First-principles data

| formula | symmetry | case | method | remark | net spin moment [μ_B/atom] | lab value |
|---|---|---|---|---|---|---|
| Hg3Mn4S3Te4 | R3m | on the lattice of Hg3Zn4S3Te4 | DFT-PBEsol | - | 1.37 | - |
| hcp cobalt metal | - | ε_[11̄00] = -2.4%, uniaxial | TM | - | 1.61 | unstrained Co (P63/mmc): saturation moment per atom = 1.715 μB (extrapolated to 0 K) |
| K₂LiCrH₆ | P3̄m1 | - | mTASK | - | 0.30 | - |
| MoPO₅ | C2/c | under 8 GPa | DFT-HSE06 | - | 0.14 | - |
| Hf4FeZn3 | P4/mmm | spins alternating (001) planes | DFT-r2SCAN | - | 0.00 | - |
| LuGd3Mn2Ga6 | C2/m | - | PBE+U | - | 0.00 | - |
| RhCo7 | P-6m2 | -1.2% biaxial strain in the (11-20) plane | DFT-PBEsol | - | 1.49 | - |
| TaCo₆Ti₅ | Cmmm | under 10 GPa | PBEsol+SOC | doubtful | 0.24 | - |
| Fe5Zn | Cmmm | - | DFT-PBEsol | - | 1.84 | - |
| Co₂PdFe₄ | I4mm | biaxially strained by +1.6% in the (110) plane, cell otherwise fixed | DFT-PBEsol | - | 2.05 | - |
| Sc2FeVO6 | R3 | -2.4% biaxial strain in the (0001) plane | rMS-RPBEl | - | 0.64 | - |
| CoCr2TiSe6 | R3 | - | DFT-r2SCAN | - | 0.30 | - |
| Mn₃AsCl₂Br | Pm | - | DFT-HSE06 | - | 2.14 | - |
| B20 manganese monogermanide | - | ε_[001] = +1.5%, uniaxial | DFT-HSE06 | - | 1.40 | unstrained MnGe (cubic B20 (FeSi type), P213): saturation moment per atom = 1 μB (ceramic, high-field magnetisation) |
| V₂Co₃Pt | C2 | - | SOGGA11 | - | 0.33 | - |
| IrCo₃ | Imm2 | (001) biaxial strain, ε = -0.8% | DFT-HSE06 | doubtful: the cells may be in different spin or electronic states, so their differences needn't come from the stated change | 1.67 | - |
| VGaF₃ | Pm3̄m | - | MS1 | - | 0.00 | - |
| CuMnS₂ | P6₃/mmc | - | TASK | - | 1.00 | - |
| Fe13Ge3 | Pm-3m | +1.5% biaxial strain in the (001) plane | DFT-r2SCAN | - | 2.09 | - |
| Ba₄TiRu₃O₁₂ | R3̄m | under 5 GPa | DFT-PBEsol | - | 0.12 | - |
| SrCrO₂ | P4/mmm | (100) biaxial strain, ε = +2% | PBEsol+U | - | 0.00 | - |
| Mg₂FePN₄ | Fmm2 | - | DFT-PBEsol | - | 0.00 | - |
| CuV₃O₈ | C2/m | (010) biaxial strain, ε = +1% | DFT-PBEsol | doubtful: the result may have an error that comes from the set-up or the analysis | 0.00 | - |
| C₆H₁₄Cl₄CoAs₂ | P2₁/c | - | rVV10 | - | 0.11 | - |